Computed values

DFT-r2SCAN run on CrN2 (P-6m2) finished: volume = 8 Å³/atom
vdW-DF2 run on bcc strontium finished: bulk modulus K = 17 GPa; vs expt.: Sr (Fm-3m): bulk modulus = 11.6 GPa (298 K, isothermal)
evGW0@r2SCAN run on rutile tin dioxide finished: calculated energy gap = 3.3 eV; vs expt.: band gap = 3.6 eV (300 K, optical)
rev-vdW-DF2 run on RuO4 (C2/c), -1.5% uniaxial strain along [100] finished: median energy of optical excitations = 4.290 eV, E(ε) − E(0) = 0.339 meV per atom, σ_uniaxial (tensile > 0) = -0.403 GPa
DFT-HSE06 run on orthorhombic CoRhAg₁₄ (Cmmm, orthorhombic) (remark: doubtful: it includes the strain energy of another functional's geometry) finished: formation energy = 0.1 eV per atom
DFT-r2SCAN run on PuGe3 (P4/mmm) finished: formation energy = -0.4 eV per atom
HISS run on tetragonal SrMnZnAs (P4/nmm, tetragonal), in the SrMnZnP lattice (remark: doubtful: a control may not isolate what it is meant to, or may not be quite as described) finished: magnetic moment per atom = 1.2 Bohr magnetons per atom
DFT-HSE06 run on Sr3NbFe2S9 (P-3m1) finished: calculated energy gap = 0.0 eV
DFT-PBEsol run on monoclinic Ba₅BiPO₂ (Cm, monoclinic) finished: m_e* = 0.73 mₑ
optPBE-vdW run on trigonal Hf₂TiS₆ (P-31m, trigonal) finished: Hill shear modulus = 23.17 GPa, E_Hill = 56.91 GPa, single-crystal elastic constant C11 = 137.3 GPa, single-crystal elastic constant C12 = 27.54 GPa, single-crystal elastic constant C13 = 7.65 GPa
DFT-r2SCAN run on trigonal FePtF₆ (P-31c, trigonal), spins antiparallel between neighbouring (0001) planes (remark: doubtful) finished: volume = 13 Å³/atom
PET-OMat-S (machine-learned potential) run on orthorhombic Ag₂HgGeSeTe₃ (Aem2, orthorhombic), ordered Cm structure with 42% unlike-atom pairs finished: formation energy = -0.1 eV per atom
DFT-r2SCAN run on monoclinic Zn₂Pb₂GeO₈ (C2/m, monoclinic), in the Zn₂Sn₂GeO₈ lattice finished: calculated energy gap = 1.1 eV
MACE-MPA-0 (machine-learned potential) run on Mo2Pt3 (P3m1), at 12 GPa finished: volume = 15 Å³/atom
rev-vdW-DF2 run on rhombohedral tin diselenide (R-3m, rhombohedral) finished: volume = 27 Å³/atom; vs expt.: SnSe2 (P-3m1): volume = 25.73 Å³/atom (diffraction)
DFT-PBEsol run on ScRhInAl4 (P4/mmm) finished: bulk modulus K = 103 GPa
PET-OMat-S (machine-learned potential) run on hexagonal Hf₂FeCo₃ (P6₃/mmc, hexagonal) finished: Hill shear modulus = 67.74 GPa, E_Hill = 176.4 GPa, single-crystal elastic constant C11 = 236.8 GPa, single-crystal elastic constant C12 = 78.26 GPa, single-crystal elastic constant C13 = 109.3 GPa, single-crystal elastic constant C33 = 280.7 GPa
MACE-MPA-0 (machine-learned potential) run on monoclinic Co₃Ag₇ (C2/m, monoclinic) finished: volume = 16 Å³/atom
DFT-r2SCAN run on Cu3SbTe4 (P-43m) finished: N(E) within ~0.2 eV of E_F = 0.360 states/eV per atom
DFT-HSE06 run on hexagonal Ni₃In₂Bi (P6/mmm, hexagonal) finished: calculated energy gap = 0.0 eV
mBEEF run on monoclinic Zr₃MoSe₂Te₆ (P2/m, monoclinic) finished: N(E) within ~0.4 eV of E_F = 0.506 states/eV per atom
BLYP run on LiHf2Cl6 (P-31m), at 0.5 GPa finished: N(E) within ~0.2 eV of E_F = 0.899 states/eV per atom
DFT-r2SCAN run on LaScAl2O6 (P4/mmm), at 9 GPa finished: volume = 10 Å³/atom
DFT-PBEsol run on BaMgPH (P4/nmm) finished: Debye characteristic temperature from elastic data = 324.7 K
DFT-r2SCAN run on NaAu2As (Cmcm) finished: volume = 22 Å³/atom
SevenNet-l3i5 (machine-learned potential) run on orthorhombic Nb₃WPt₈ (Immm, orthorhombic) finished: Hill shear modulus = 34.05 GPa, E_Hill = 97.46 GPa, Poisson's ratio from the Hill-averaged bulk and shear moduli = 0.431, v_L (polycrystal) = 4.063 km/s, S-wave velocity of the polycrystalline material = 1.414 km/s, Debye characteristic temperature from elastic data = 188.2 K
DFT-r2SCAN run on monoclinic GaY₃N₄ (C2/m, monoclinic) finished: density ρ = 6.021 g/cc, ⟨d_NN⟩ = 2.311 Å, lattice parameter a = 11.07 Å, lattice constant b = 3.342 Å, c lattice constant = 5.908 Å, lattice angle β of the conventional cell = 97.89 °
sX-LDA run on orthorhombic Zn₂PtO₄ (Imma, orthorhombic), ordered Imma structure with 46% unlike-atom pairs (remark: doubtful: it includes the strain energy of another functional's geometry) finished: total energy with respect to the Cmmm-ordered phase = 247.3 meV per atom
PET-OMAD-S (machine-learned potential) run on D019 Ti3Sn (P63/mmc), +1% biaxial strain in the (0001) plane finished: E(ε) − E(0) = 2.253 meV per atom, average in-plane stress (tensile positive) = 2.283 GPa
vdW-DF2 run on LiCa2CuO4 (P4/mmm) (remark: without LO-TO splitting) finished: highest phonon wavenumber at q = 0 (without LO–TO splitting) = 574 1/cm
HSEsol run on MgSc2Co (P4/mmm) finished: calculated energy gap = 0.0 eV
DFT-PBEsol run on tetragonal Cs₂NaMnClF₅ (I4mm, tetragonal) finished: harmonic average of the effective mass of holes over crystal directions = 6.250 mₑ, largest atomic spin magnetic moment = 3.566 Bohr magnetons